First-principles data

[PBE] Zr₂CrB₂ in P4/mbm, Hf_Zr defect, 1 in 12 (remark: not the ground state): cell length a = 6.203 Å, c-axis lattice parameter = 3.405 Å, ⟨d⟩ from the doped site to its 10 NNs = 2.636 Å, ΔV/V (per-atom volumes) = -0.275 %
[r²SCAN] Sc₄AsP₃ in Pm-3m: density ρ = 3.739 g/cm3, mean NN distance = 2.682 Å, cell length a = 5.365 Å, avg. distance from As to its 6 NNs = 2.682 Å, avg. distance from P to its 6 NNs = 2.682 Å
[PBE] CsTlP₂S₆(100) slab in Imm2, 10.6 Å film: electron affinity (EA) = 3.94 eV
[r²SCAN] HgP4 in P21/c, (010) surface, 13.0 Å film: calculated band-gap energy = 0.66 eV
[PBEsol] 3R-CaSi₂(10-11) slab in R-3m, 16.1 Å film: work function φ = 3.89 eV
[LDA] C40 VSi₂: D(E) averaged from about 0.2 eV below to about 0.2 eV above EF = 0.587 states/eV per atom
[PET-OMAD-S (machine-learned potential)] In₃Ga₂P₄As in R3m: B0 = 66 GPa
[PBE] HgS in P6₃mc: calculated energy separation between the highest filled and lowest empty states = 0.000 eV
[PBEsol] Ga₂AlP₂As in P3m1, Al_Ga× defect (next to 3 As and 1 P), 24-atom cell, from the pure elements: E_form = -0.24 eV
[HSE06@PBE] Cd₄ZnTe₅ in Imm2: calculated direct gap Eg,dir = 1.361 eV [experiment: Cd0.8Zn0.2Te (alloy, F-43m): optical gap 1.57 eV (300 K, transmission cut-on energy, optical transmission)]
[PBE] Ti₂VCN₂(10-10) slab in P-3m1, 10.4 Å film (remark: doubtful): mean NN distance = 1.999 Å, film thickness measured between the outermost atomic centers = 9.230 Å, minimum nearest-neighbour distance = 1.826 Å
[r²SCAN] In3GaN4 in Cm, (010) surface, 3.5 Å film: electron affinity (EA) = 4.14 eV
[PET-MAD-S 1.6 (machine-learned potential)] Al₂InGa₃As₄N₂ in Cm: B0 = 88 GPa
[PBEsol] PtGeO3 in Cc, (010) surface, 17.6 Å film: VBM depth below vacuum = 5.83 eV
[PBE] cubic KBH4 in F-43m, (110) surface, 9.4 Å film: VBM depth below vacuum = 6.52 eV
[rigid-ion Morse (force field)] MgZnO₂ in P-4m2: maximum phonon frequency at Γ (simulation cell) = 621.7 cm-1, formation energy referenced to the F-43m phases of ZnO and MgO = -0.207 meV atom⁻¹
[PBEsol] TaMoS4, sheet: cell length a = 3.234 Å, b = 5.607 Å, mean NN distance = 2.413 Å, vertical distance between the top and bottom atoms = 3.111 Å, avg. distance from Mo to its 6 NNs = 2.409 Å
[PBE] hexagonal La₂O₃(0001) slab in P-3m1, 12.4 Å film: mean NN distance = 2.438 Å, film thickness measured between the outermost atomic centers = 10.48 Å, minimum nearest-neighbour distance = 2.357 Å
[PBE] Ag2Ta2S3Te3 in Amm2: cell length a = 8.398 Å, b = 3.546 Å, c-axis lattice parameter = 15.13 Å
[MACE-MPA-0+D3(BJ) (machine-learned potential)] InGaO3 in Cm, neutral O vacancy (site 2 of 6), 30-atom cell, from the pure elements: E_form = 3.02 eV
[PET-OMat-S (machine-learned potential)] PtCu₃Al₈ in C222, Vac_Cu× defect (site 2 of 3), 36-atom cell, from the pure elements: E_form = 0.76 eV
[r²SCAN] ε-AuSn₂ (remark: doubtful: the average over energy may be far from the value at the Fermi level itself, and can even change the other way): D(E) averaged from about 0.4 eV below to about 0.4 eV above EF = 0.307 states/eV per atom
[r²SCAN] Ga₃Al₂InN₆ in P31m: formation energy from the elements = -0.88 eV atom⁻¹
[PET-OMAD-S (machine-learned potential)] chalcopyrite CdSnAs₂(110) slab, 8.6 Å film: surface energy σ = 0.51 J m-2
[WC] rutile (TiO₂), (001) facet, 8.9 Å film (remark: doubtful: it includes the strain energy of another functional's geometry): surface energy σ = 1.25 J m-2 [experiment: TiO2 (rutile, P42/mnm): mean surface energy 2.2 J/m² (anhydrous surface)]
[SevenNet-l3i5 (machine-learned potential)] CsCl-type SiCo in Pm-3m, Pt_Co defect, 1 in 16: energy of substitution = 1.38 eV
[PBEsol] L10 CoPt in P4/mmm, (110) surface, 7.5 Å film: D(E) averaged from about 0.2 eV below to about 0.2 eV above EF = 1.450 states/eV per atom, near-EF spin polarization = -63.79 %, highest spin magnetic moment among all atomic sites = 1.994 Bohr magnetons
[PW91] ScTiN₂ in R-3m: D(E) averaged from about 0.4 eV below to about 0.4 eV above EF = 0.300 states/eV per atom
[PBE] HfZrN(100) slab in Pmn2₁, 6.5 Å film: work function φ = 3.19 eV
[MACE-MPA-0 (machine-learned potential)] Cr₂GaC MAX phase(10-10) slab, 4.9 Å film: surface energy σ = 2.38 J m-2
[PBEsol] LiRhAl₂(110) slab in Fm-3m, 6.4 Å film: work function φ = 4.25 eV
[r²SCAN] 2H-TaS₂, two-dimensional crystal, 2 layers: work function φ = 6.08 eV [experiment: TaS2 (P63/mmc): work function 5.6 eV]